According to PET-OMAD-S+D3(BJ) (machine-learned potential), CdZnTe2 (P3m1) (remark: without LO-TO splitting) has a highest phonon wavenumber at q = 0 (without LO–TO splitting) of 189 1/cm.
At the HSEsol level, CaSi2 (P4132) (remark: doubtful: the step to a band edge, which was taken from another method's bands, may not hold here) shows a theoretical E_gap of 0.00 eV. Measurements on CaSi2 (Cc type, tetragonal) find a band gap of 0 eV (a metal, no gap).
According to SevenNet-l3i5 (machine-learned potential), CoFe (P-6m2) (-0.5% biaxial strain in the (0001) plane) has an energy relative to the unstrained structure of 0.800 meV per atom and a ⟨σ∥⟩ (tension positive) of -2.422 GPa.
According to PBE, Al1 Li1 S2 (P3m1) has a B0 of 39 GPa.
At the rev-vdW-DF2 level, Mo2 Se1 Te7 W2 (P3m1) (-2% biaxial strain parallel to (0001)) shows a ⟨σ∥⟩ (tension positive) of -3.392 GPa.
According to PBE, C3 Cr1 Mo1 Ta1 (P3m1) (-1% biaxial strain parallel to (0001)) has a lattice constant a of 3.062 angstrom, a c lattice constant of 7.415 angstrom, a ρ_calc of 10.06 g/cm^3, an avg. NN distance rNN of 2.140 angstrom, a minimum first-shell coordination distance d_min of Mo of 2.181 angstrom and a distance from molybdenum to the furthest atom in its first coordination sphere of 2.181 angstrom.
According to PBE, Fe1 Na2 O4 (Cmcm) ((001) plane strained biaxially by -2.4%, remaining dimensions unchanged) has a total magnetic moment per atom of 0.29 μB per atom.
According to vdW-DF-C09, Sb4 Se1 Te5 (Cm) has a V/N of 31.4 Å^3/atom.
According to PBE, Mg7Mn (Fm-3m) (on the lattice of Mg7Ti) has an average DOS within approximately ±0.2 eV of the Fermi level of 0.685 states/eV per atom, a spin polarization near the Fermi level of -37.39 % and a highest spin magnetic moment among all atomic sites of 3.779 μB.
At the PET-OMAD-S (machine-learned potential) level, Ba2 Si6 Sr1 (P-3m1) (+1.5% biaxial strain parallel to (10-10)) shows an energy relative to the unstrained structure of 2.575 meV per atom and a ⟨σ∥⟩ (tension positive) of 1.152 GPa.
At the MACE-MPA-0 (machine-learned potential) level, Fe3Co2Mn (P-3m1) shows a V/N of 11.5 Å^3/atom.
At the PBEsol level, 4H-SiC (P63mc) (-4.5% biaxial strain in the (0001) plane) shows an out-of-plane strain normal to (0001) of 1.044 %.
At the PBEsol level, EuCd2As2 (P-3m1) (on the lattice of BaCd2As2) (remark: doubtful) shows an average DOS within approximately ±0.2 eV of the Fermi level of 0.313 states/eV per atom and a spin polarization near the Fermi level of 86.49 %.
According to LDA, In2GaSe3 (C2/m) (-4.5% biaxial strain in the (001) plane) has a V/N of 24.9 Å^3/atom.
At the PBEsol level, Lu1 O8 Ta2 Y1 (P2) (+1.2% biaxial strain parallel to (010)) shows a V/N of 12.1 Å^3/atom.
At the PBE level, Al4 Cu2 Ni1 Pt1 (Pmmm) shows a V/N of 13.4 Å^3/atom.
At the LDA level, Hf1 O4 Ti1 (I-4m2) (at 20 GPa) (remark: without LO-TO splitting) shows a highest phonon wavenumber at q = 0 (without LO–TO splitting) of 788 1/cm.
At the PET-OMAD-S (machine-learned potential) level, Ba2 Cu3 La1 O7 (Pmmm) (at 7.5 GPa) shows a V/N of 12.8 Å^3/atom.
At the PBE+U level, Ge2 Mn2 O7 Rb2 (P-31m) shows a formation energy of -2.07 eV per atom.
At the PBEsol+U level, Cr1 Cu1 S4 Sn1 (Imma) shows a highest spin magnetic moment among all atomic sites of 3.121 μB.
According to PET-OMAD-S (machine-learned potential), Al2 Ga3 In1 N6 (P3m1) has a softest optical mode frequency at q = 0 (negative if unstable) of 64.47 1/cm.
According to optB88-vdW, TaNb2P3 (Immm) has an average DOS within approximately ±0.2 eV of the Fermi level of 0.695 states/eV per atom.
At the HSE06@PBE level, Mo1 O6 W1 (P4mm) shows a theoretical minimum direct energy gap of 1.819 eV.
According to PBE, WC-type NbN has a B0 of 314 GPa. In experiments on NbN (hexagonal epsilon-NbN, P63/mmc), the bulk modulus is 373.3 GPa (ceramic, 300 K, ultrasonic interferometry).
According to PBE, beta-tridymite SiO2 (P63/mmc) has an electron band mass of 0.59 m0. Measurements on SiO2 (amorphous) find an electron mass of 0.5 m_e (film, tunnelling effective mass, thermally grown thin oxide, Fowler-Nordheim tunnelling).
According to SevenNet-0 (machine-learned potential), CsCl-type LaIn (Pm-3m) has a V/N of 31.0 Å^3/atom.
According to PBEsol, Co3 N1 Tl1 (Pm-3m) (spin polarization neglected) has a V/N of 11.1 Å^3/atom.
At the GFN1-xTB (tight binding) level, anatase TiO2 (-0.8% biaxial strain parallel to (100)) shows an energy relative to the unstrained structure of 0.497 meV per atom and a ⟨σ∥⟩ (tension positive) of -0.997 GPa.
According to PBEsol, S2 Zr1 (P21/c) (+2.4% biaxial strain parallel to (001)) has an electron band mass of 0.68 m0.
At the PBEsol level, Cd1 Cu1 O4 Zn2 (Pm) shows a V/N of 12.5 Å^3/atom.
At the LDA level, Nb1 S2 Se2 W1 (P-6m2) (at 0.5 GPa) shows an average DOS within approximately ±0.2 eV of the Fermi level of 0.479 states/eV per atom.
At the PBEsol level, F4 Na1 Y1 (R-3m) (with the lattice vectors of NaScF4) (remark: without LO-TO splitting) shows a highest phonon wavenumber at q = 0 (without LO–TO splitting) of 482 1/cm.